Simulation summary

* Ni3Si2O5(OH)4 (P31m): r²SCAN+U+rVV10 hole mass (in the ab plane) 1.9 m_e
* trigonal ScInVCl6 (P-31c): r²SCAN+U+rVV10 distance to the next valence band of its spin 0.00 eV
* orthorhombic Y2PtGe6 (Amm2): r2SCAN meta-GGA electrons per atom (filled shells, Ge 4p) 2.7, band centre from the Fermi level (filled shells, Ge 4p) -3.51 eV
* rhombohedral K2Zr(IO3)6 (R-3): r2SCAN meta-GGA electrons per atom (filled shells, K 3p) 6.0, band centre from the valence band top (filled shells, K 3p) -10.94 eV, electrons per atom (filled shells, Zr 4d) 1.8, band centre from the valence band top (filled shells, Zr 4d) -3.62 eV, electrons per atom (filled shells, I 5p) 2.2, band centre from the valence band top (filled shells, I 5p) -4.98 eV
* tetragonal MnGa2Se4 (manganese selenogallate) (P-42m): r²SCAN+rVV10 Neel temperature 39 K, mean field temperature 48 K, Curie Weiss temperature -75 K, magnon bandwidth 5.6 meV, fastest magnon speed 4.4 km/s, slowest magnon speed 3.2 km/s; vs expt.: MnGa2Se4 (I-4): Néel temperature = 6.4 K (from the peak in heat capacity, on a single crystal), Curie-Weiss temperature = -23 K (give or take 2, by magnetic susceptibility, on a powder)
* monoclinic KSc3Te5 (C2/m): r²SCAN+rVV10 energy above hull 4 meV/atom, cohesive energy 4.36 eV/atom, density 4.71 g/cm³, formation energy with spin-orbit coupling -1.449 eV/atom
* orthorhombic BaAg5Al2 (Immm): r2SCAN meta-GGA quadrupole coupling size (Al) 7.05 MHz, highest NQR line (Al) 1.95 MHz
* tetragonal LiY4Ru3 (P4/mmm): r2SCAN meta-GGA plasma frequency 3.97 eV, rms Fermi velocity 5.39 ×10⁵ m/s, resistivity times mean free path 18.3 ×10⁻¹⁶ Ω m², lowest plasma frequency 3.66 eV, highest plasma frequency 4.53 eV, resistivity times mean free path along best axis 15.4 ×10⁻¹⁶ Ω m²